Calculated properties

Al6InP7 (R3m) | DFT (r2SCAN) | directional harmonic mean hole mass ⟨1/mh*⟩⁻¹: 0.413 m_e | polycrystalline shear modulus in the Voigt-Reuss-Hill approximation: 48.33 GPa | Young's modulus (Voigt–Reuss–Hill average): 122.3 GPa | c11: 160.0 GPa | c12: 54.50 GPa
Al2Sc3Zn (P4/mmm), +1.5% biaxial strain in the (110) plane | hybrid DFT (HSE06) | calculated Eg: 0.0 eV
FrLuTe2 (P63/mmc) | PET-MAD-S 1.6 (machine-learned potential) (remark: without LO-TO splitting) | highest phonon wavenumber at q = 0 (without LO–TO splitting): 138 cm^-1
ZnPbSn2P3Sb (P1), -1% biaxial strain in the (100) plane | DFT (r2SCAN) | lowest optical-branch frequency at the BZ center (negative for an imaginary mode): 54.49 cm^-1
AgLa5 (P4/mmm), +3% biaxial strain in the (110) plane | hybrid DFT (HSE06) | DOS near EF (about ±0.2 eV): 1.407 states/eV per atom | E_strain: 7.274 meV per atom | average in-plane stress (σxx + σyy)/2 (tensile > 0): 1.045 GPa
InAlB2Sb3P (Pmm2) | r2SCAN+SOC | V/N: 23 Å^3/atom
Zn2Cd3In2S8 (F222) | r2SCAN0 | calculated Eg: 3.2 eV
HfZr5Ga3N3 (Cm) | PET-OMAD-S (machine-learned potential) | polycrystalline shear wave velocity: 3.207 km s⁻¹ | Debye temperature ΘD from the average sound velocity: 423.9 K
SSbSe2Zn (P-1) | HSE06+D3(BJ) | bulk modulus B0: 39 GPa
Mg2La3In (Cmmm) | HISS | DOS near EF (about ±0.2 eV): 0.818 states/eV per atom
Br6CsInZn (P312) | DFT (LDA) (remark: doubtful) | directional harmonic mean hole mass ⟨1/mh*⟩⁻¹: 1.665 m_e
MnNiO2 (Cmmm), at 4 GPa | rigid-ion Morse (force field) (remark: without LO-TO splitting) | highest phonon wavenumber at q = 0 (without LO–TO splitting): 714 cm^-1
F6NO2P (Cmmm), at 2 GPa | HISS | calculated Eg: 6.6 eV
GeHfO8Sn2 (Imm2) | DFT (r2SCAN) | unit cell dimension a: 6.633 angstrom | lattice parameter b: 6.664 angstrom | lattice constant c: 6.256 angstrom | mass per unit volume: 7.406 g/cm3 | average distance from each atom to its closest neighbor: 1.964 angstrom
AsB4N2P (Pm), at 1.5 GPa | DFT (r2SCAN) | unit cell dimension a: 4.806 angstrom | lattice parameter b: 2.924 angstrom | lattice constant c: 5.137 angstrom | mass per unit volume: 4.075 g/cm3 | average distance from each atom to its closest neighbor: 1.690 angstrom | shortest As nearest-neighbour distance: 1.941 angstrom
Ti2Mo (C2/m) | DFT (r2SCAN) | electron-phonon interaction constant lambda: 1.294 | electron mean free path at room temperature: 1.591 nm
Nb2Ru (P-3m1) | DFT (PBEsol) | DOS near EF (about ±0.2 eV): 0.489 states/eV per atom
Cu2InRh3 (P4/mmm) | r2SCAN+D3(BJ) | DOS near EF (about ±0.2 eV): 0.825 states/eV per atom | spin polarization around the Fermi energy: -41.07 % | largest local spin magnetic moment μ_spin: 0.871 Bohr magnetons
AlFeNiTi (F-43m), +3% biaxial strain in the (001) plane | PBEsol+SOC | net magnetic moment μ: 0.1 μB per atom
AgMg6Rh (I4/mmm) | DFT (PBEsol) | c33: 60.64 GPa | c44: 52.96 GPa | Poisson's ratio (Voigt–Reuss–Hill average): 0.255 | longitudinal sound velocity vl (polycrystalline): 4.987 km s⁻¹ | polycrystalline shear wave velocity: 2.860 km s⁻¹ | Debye temperature ΘD from the average sound velocity: 354.3 K
BaIKSe (P4/mmm) | DFT (PBEsol) | formation energy per atom: -1.7 eV/atom
rock-salt ZnO (Fm-3m) | HSE06+BSE | BSE refractive index at 589 nm: 2.241; vs expt.: ZnO (zincite, P63mc): refractive index 2.013 (at 589 nm)
MnO (P63mc), on the lattice of CdO | hybrid DFT (HSE06) (remark: without LO-TO splitting) | highest phonon wavenumber at q = 0 (without LO–TO splitting): 401 cm^-1; vs expt.: unstrained MnO (Fm-3m): highest zone-centre phonon 267 cm⁻¹ (295 K, infrared reflectivity)
MgNi4Ti (F-43m) | LAK | V/N: 13 Å^3/atom
IrNiPtSi3 (R3m), on the lattice of CoPtNiSi3 | DFT (PBEsol) (remark: without LO-TO splitting) | highest phonon wavenumber at q = 0 (without LO–TO splitting): 442 cm^-1
HfTiGa2Sb2 (Imma) | DFT (LDA) | DOS near EF (about ±0.4 eV): 0.750 states/eV per atom
WAg2Cu (I4/mmm) | DFT (LDA) | formation energy per atom: 0.8 eV/atom
AlInPSb (Pmm2), at 0.5 GPa | DFT (PBEsol) | lowest optical-branch frequency at the BZ center (negative for an imaginary mode): 61.94 cm^-1 | orientation-averaged phonon thermal conductivity at room temperature: 17.68 W/m·K | isotopically pure lattice thermal conductivity κ_pure at room temperature, averaged over x, y and z: 17.81 W/m·K
AlLiPdZr (F-43m) | WC | formation energy per atom: -0.7 eV/atom
Rb2Li2SeTe (P4mm) | DFT (PBEsol) | effective mass of electrons: 0.24 m_e
LaLiTe2 (P3m1) | DFT (r2SCAN) | formation energy per atom: -1.6 eV/atom
CrFeMn2Ta2 (C2/m) | BLYP | calculated Eg: 0.0 eV